{"formula": "Li2CdSiTe4", "sg": "I-42m", "xc": "DFT-PBEsol", "remark": "without LO-TO splitting", "ω_max(Γ) [cm⁻¹]": 377}
{"formula": "ZnRuSr2O6", "sg": "I4/m", "xc": "DFT-r2SCAN", "remark": "without LO-TO splitting", "ω_max(Γ) [cm⁻¹]": 749}
{"formula": "MgTe", "sg": "R-3m", "xc": "rev-vdW-DF2", "remark": "without LO-TO splitting", "ω_max(Γ) [cm⁻¹]": 250}
{"formula": "Ga4GeSb2Te", "sg": "I-42m", "xc": "PET-MAD-S 1.6 (machine-learned potential)", "remark": "without LO-TO splitting", "ω_max(Γ) [cm⁻¹]": 275}
{"formula": "CoIr3", "sg": "Pm-3m", "xc": "DFT-HSE06", "remark": "doubtful: a missing or small moment may come from starting with too little spin, or none; without LO-TO splitting", "ω_max(Γ) [cm⁻¹]": 209}
{"formula": "PdRb2F5", "sg": "P4/mmm", "case": "7.5 GPa", "xc": "HSE12s", "remark": "without LO-TO splitting", "ω_max(Γ) [cm⁻¹]": 594}
{"formula": "Al5PtTaTi", "sg": "P4/mmm", "xc": "DFT-PBEsol", "remark": "without LO-TO splitting", "ω_max(Γ) [cm⁻¹]": 346}
{"formula": "FeSi", "sg": "P6/mmm", "xc": "DFT-r2SCAN", "remark": "without LO-TO splitting", "ω_max(Γ) [cm⁻¹]": 459, "experimental value": "FeSi (cubic B20, P213): highest zone-centre phonon = 436 cm⁻¹ (Raman scattering)"}
{"formula": "Ag3CuIn2", "sg": "Pm", "case": "+0.75% shear strain between [001] and [010]", "xc": "DFT-PBEsol", "remark": "without LO-TO splitting", "ω_max(Γ) [cm⁻¹]": 180}
{"formula": "K3CsFr2Cl6", "sg": "C2/m", "xc": "DFT-PBEsol", "remark": "without LO-TO splitting", "ω_max(Γ) [cm⁻¹]": 143}
{"formula": "Nb2LaBaO6", "sg": "P4/mmm", "xc": "DFT-PBEsol", "remark": "without LO-TO splitting", "ω_max(Γ) [cm⁻¹]": 675}
{"formula": "Cs2RuClBr5", "sg": "I4mm", "xc": "DFT-r2SCAN", "remark": "without LO-TO splitting", "ω_max(Γ) [cm⁻¹]": 303}
{"formula": "CoFe2", "sg": "I4/mmm", "case": "12 GPa", "xc": "DFT-r2SCAN", "remark": "without LO-TO splitting", "ω_max(Γ) [cm⁻¹]": 356}
{"formula": "ZrPtAg", "sg": "I4mm", "xc": "DFT-HSE06", "remark": "without LO-TO splitting", "ω_max(Γ) [cm⁻¹]": 209}
{"formula": "LiCo5", "sg": "P4/mmm", "xc": "DFT-PBEsol", "remark": "without LO-TO splitting", "ω_max(Γ) [cm⁻¹]": 408}
{"formula": "MnP-type PtGe", "sg": "Pnma", "case": "(001) plane strained biaxially by +1.5%", "xc": "DFT-r2SCAN", "remark": "without LO-TO splitting", "ω_max(Γ) [cm⁻¹]": 246}
{"formula": "antifluorite Rh2As", "xc": "DFT-PBEsol", "remark": "without LO-TO splitting", "ω_max(Γ) [cm⁻¹]": 251}
{"formula": "Au2Nb", "sg": "P6/mmm", "xc": "DFT-PBEsol", "remark": "without LO-TO splitting", "ω_max(Γ) [cm⁻¹]": 177}
{"formula": "Zr3Mg", "sg": "Pmm2", "xc": "PET-OMat-S (machine-learned potential)", "remark": "without LO-TO splitting", "ω_max(Γ) [cm⁻¹]": 242}
{"formula": "Al2Zn2CaBa", "sg": "P-3m1", "xc": "DFT-PBEsol", "remark": "without LO-TO splitting", "ω_max(Γ) [cm⁻¹]": 273}
{"formula": "Bi2Cd2Mg", "sg": "P-3m1", "xc": "DFT-PBEsol", "remark": "without LO-TO splitting", "ω_max(Γ) [cm⁻¹]": 154}
{"formula": "Pt3CaP", "sg": "I4mm", "xc": "MACE-MPA-0 (machine-learned potential)", "remark": "without LO-TO splitting", "ω_max(Γ) [cm⁻¹]": 403}
{"formula": "Cu8Ru", "sg": "I4/mmm", "case": "9 GPa", "xc": "DFT-PBEsol", "remark": "without LO-TO splitting", "ω_max(Γ) [cm⁻¹]": 264}
{"formula": "Al2GaP2As", "sg": "P3m1", "xc": "DFT-PBEsol", "remark": "without LO-TO splitting", "ω_max(Γ) [cm⁻¹]": 432}
{"formula": "MgPb4S5", "sg": "R-3m", "case": "1 GPa", "xc": "PET-MAD-S 1.6 (machine-learned potential)", "remark": "without LO-TO splitting", "ω_max(Γ) [cm⁻¹]": 308}
{"formula": "AlCoVLi", "sg": "F-43m", "case": "(001) plane strained biaxially by +1.2%", "xc": "vdW-DF-cx", "remark": "without LO-TO splitting", "ω_max(Γ) [cm⁻¹]": 507}
{"formula": "CoPdNi4", "sg": "P3m1", "case": "+2.4% uniaxial strain along [11-20], other dimensions held", "xc": "EAM (force field)", "remark": "without LO-TO splitting", "ω_max(Γ) [cm⁻¹]": 296}
{"formula": "C40 CrSi2", "case": "5 GPa", "xc": "DFT-r2SCAN", "remark": "without LO-TO splitting", "ω_max(Γ) [cm⁻¹]": 508, "experimental value": "CrSi2 (P6222): highest zone-centre phonon = 456 cm⁻¹ (the highest Raman-active mode, at 295 K, by Raman spectroscopy, on a single crystal)"}
{"formula": "Zr2HfBa3O9", "sg": "P-3m1", "case": "strained +1.12% in shear between [0001] and [11-20]", "xc": "DFT-r2SCAN", "remark": "without LO-TO splitting", "ω_max(Γ) [cm⁻¹]": 788}
{"formula": "Zn3Hg2MgTe6", "sg": "P3m1", "case": "-2.4% strain applied along the [0001] axis", "xc": "PET-OMAD-S+D3(BJ) (machine-learned potential)", "remark": "without LO-TO splitting", "ω_max(Γ) [cm⁻¹]": 293}
{"formula": "BiYO2I2", "sg": "P4mm", "xc": "MACE-MPA-0+D3(BJ) (machine-learned potential)", "remark": "without LO-TO splitting", "ω_max(Γ) [cm⁻¹]": 474}
{"formula": "ZnSrBaP2", "sg": "Cmc2_1", "xc": "DFT-HSE06", "remark": "without LO-TO splitting", "ω_max(Γ) [cm⁻¹]": 276}